How well do first-principles methods describe elpasolite Cs2NaBiF6 (Fm-3m)?

### Volume
| source | value | notes |
|---|---|---|
| PBEsol+D3(BJ) | 18.4 Å³/atom | calculated |
| r²SCAN+rVV10 | 18.7 Å³/atom | calculated |
| DFT-LDA | 17.76 Å³/atom | calculated |
| SevenNet-l3i5 (machine-learned potential) | 20.23 Å³/atom | calculated |
| HSEsol | 18.92 Å³/atom | calculated |
| GGA-PBEsol | 19.12 Å³/atom | calculated |
| r²SCAN | 19.19 Å³/atom | calculated |
| MACE-MPA-0 (machine-learned potential) | 20.75 Å³/atom | calculated |
| HSE | 19.8 Å³/atom | calculated |
| PBE+U | 19.79 Å³/atom | calculated |
| PET-MAD-S 1.6 (machine-learned potential) | 19.13 Å³/atom | calculated |
| PBE0 | 19.78 Å³/atom | calculated |
| GGA-PBE | 20.45 Å³/atom | calculated |
| PET-OMat-S (machine-learned potential) | 20.34 Å³/atom | calculated |
| measured | 19.40 Å³/atom | diffraction |

### Lattice constant a
| source | value | notes |
|---|---|---|
| r²SCAN | 9.144 Å | calculated |
| GGA-PBEsol | 9.145 Å | calculated |
| GGA-PBE | 9.339 Å | calculated |
| measured | 9.19 Å | diffraction |